{"compound": "Cu2TiWO6", "space_group": "R3", "system": "at a pressure of 6 GPa", "method": "DFT (PBEsol)", "atomic volume [Å3/atom]": 10.2}
{"compound": "EuIn2As2", "space_group": "P6_3/mmc", "system": "+1% uniaxial strain parallel to [1-100]", "lab value": "unstrained EuIn2As2 (P63/mmc): volume 27.42 Å³/atom (90 K, diffraction)", "method": "DFT (PBEsol)", "atomic volume [Å3/atom]": 27.0}
{"compound": "HgNiF4", "space_group": "P2_1/c", "method": "PBE+U", "atomic volume [Å3/atom]": 14.4}
{"compound": "ordered Ga0.5Al0.5N", "space_group": "R3m", "system": "+2% (0001) biaxial strain", "method": "DFT-LDA", "atomic volume [Å3/atom]": 11.0}
{"compound": "W2SeO9", "space_group": "Cmmm", "method": "DFT (PBE)", "atomic volume [Å3/atom]": 14.4}
{"compound": "dicobalt silicide (Co2Si)", "space_group": "P6_3/mmc", "lab value": "Co2Si (Pnma): volume 10.89 Å³/atom (diffraction)", "method": "DFT (PBEsol)", "atomic volume [Å3/atom]": 10.3}
{"compound": "MgSi2O4", "space_group": "Imma", "method": "MACE-MPA-0 (machine-learned potential)", "atomic volume [Å3/atom]": 10.9}
{"compound": "InNbS4", "space_group": "R-3m", "method": "DFT (PBEsol)", "atomic volume [Å3/atom]": 19.8}
{"compound": "ordered ZnSn0.5Ge0.5O3", "space_group": "C2/m", "system": "-2% uniaxial strain parallel to [001]", "method": "PET-MAD-S 1.6 (machine-learned potential)", "atomic volume [Å3/atom]": 11.2}
{"compound": "ordered LaAg2Al0.5Ga0.5", "space_group": "R-3m", "method": "PET-MAD-S 1.6 (machine-learned potential)", "atomic volume [Å3/atom]": 21.9}
{"compound": "rhombohedral BiFeO3", "space_group": "R3c", "system": "-1.5% biaxial strain in the (0001) plane", "lab value": "unstrained BiFeO3 (R3c): volume 12.40 Å³/atom (10 K, diffraction)", "method": "DFT (PBE)", "remark": "not the ground state", "atomic volume [Å3/atom]": 12.2}
{"compound": "CdVN2", "space_group": "R-3m", "method": "MACE-MPA-0 (machine-learned potential)", "atomic volume [Å3/atom]": 11.0}
{"compound": "ordered In0.5Al0.5As0.5Sb0.5", "space_group": "Pmm2", "method": "DFT (PBEsol)", "atomic volume [Å3/atom]": 28.3}
{"compound": "Mg3Mn2O7", "space_group": "Cmc2_1", "method": "PBE+U", "atomic volume [Å3/atom]": 9.8}
{"compound": "Cu2CdSnO4", "space_group": "I4mm", "method": "DFT (PBEsol)", "atomic volume [Å3/atom]": 12.3}
{"compound": "rock-salt nickelous oxide", "system": "-1% (001) biaxial strain", "lab value": "unstrained NiO (Fm-3m): volume 9.12 Å³/atom (diffraction)", "method": "DFT (PBEsol)", "remark": "not the ground state", "atomic volume [Å3/atom]": 8.6}